Simulation summary

Ru3NiGa4 in R-3m; SevenNet-l3i5 (machine-learned potential); average volume per atom 13.6 Å3/atom
U2Pt2Sn in P4/mbm; DFT (LDA); near-Fermi-level density of states (DOS, window half-width ≈ 0.2 eV) 2.889 states/eV per atom; spin polarisation near the Fermi level 75.20 %; maximum site-projected spin moment 1.537 Bohr magnetons
SrAgBi in P-6m2; DFT (PBEsol); near-Fermi-level density of states (DOS, window half-width ≈ 0.2 eV) 0.267 states/eV per atom; average electron speed at the Fermi level 3.943 10⁵ m/s; G_VRH 20.60 GPa; VRH Young's modulus 53.09 GPa; C11 98.15 GPa; C12 49.49 GPa
HfZrIr2Co2In2 in P-4m2, (001) in-plane biaxial strain of -1.6%; hybrid DFT (HSE06); near-Fermi-level density of states (DOS, window half-width ≈ 0.2 eV) 0.249 states/eV per atom; spin polarisation near the Fermi level 86.38 %; maximum site-projected spin moment 1.620 Bohr magnetons
ZrS in P63/mmc; GFN1-xTB (tight binding) (remark: doubtful: it relaxed to a cell whose proportions differ from the given one's by over 8%); average volume per atom 20.2 Å3/atom; vs experiment: ZrS (P4/nmm): volume = 19.88 Å³/atom (diffraction)
6R-TaS2 in R3m, -3% biaxial strain in the (0001) plane; rev-vdW-DF2; near-Fermi-level density of states (DOS, window half-width ≈ 0.2 eV) 0.547 states/eV per atom; strain energy 28.12 meV per atom; mean in-plane stress σ_∥ (positive = tensile) -7.999 GPa
EuOBr in P4/nmm, +2.4% uniaxial strain along [001], other dimensions held; MGGAC; magnetic moment 2.00 μB/atom
TiTaIrNi5 in Pmm2, (010) in-plane biaxial strain of -1.5%; hybrid DFT (HSE06); average volume per atom 12.0 Å3/atom
Sr2Cu2BiSb in P-4m2; r2SCAN+SOC; average volume per atom 26.6 Å3/atom
Ta2Ru2SiGe in Pm; r2SCAN+rVV10; near-Fermi-level density of states (DOS, window half-width ≈ 0.2 eV) 0.679 states/eV per atom
Sr2FeNbO6 in I4/m; GW (G0W0@r2SCAN) (remark: not the ground state); calculated band-gap energy 2.49 eV; vs experiment: Sr2FeNbO6 (cubic double perovskite, Fm-3m): band gap = 2.06 eV
Na4BaAs2 in R-3m, (10-10) in-plane biaxial strain of +2%; hybrid DFT (HSE06); calculated band-gap energy 1.07 eV
LaFe2AlO6 in P4/mmm; revTPSS; magnetic moment 0.57 μB/atom
MoVSeTe3 in P3m1; hybrid DFT (HSE06); calculated band-gap energy 0.00 eV
SrCoCuZn in R3m; hybrid DFT (HSE06); near-Fermi-level density of states (DOS, window half-width ≈ 0.2 eV) 0.458 states/eV per atom; spin polarisation near the Fermi level -20.72 %; maximum site-projected spin moment 1.977 Bohr magnetons
LaRhAl4Si2 in P4/mmm; hybrid DFT (HSE06) (remark: without LO-TO splitting); maximum zone-center phonon frequency (no LO-TO splitting) 462 cm-1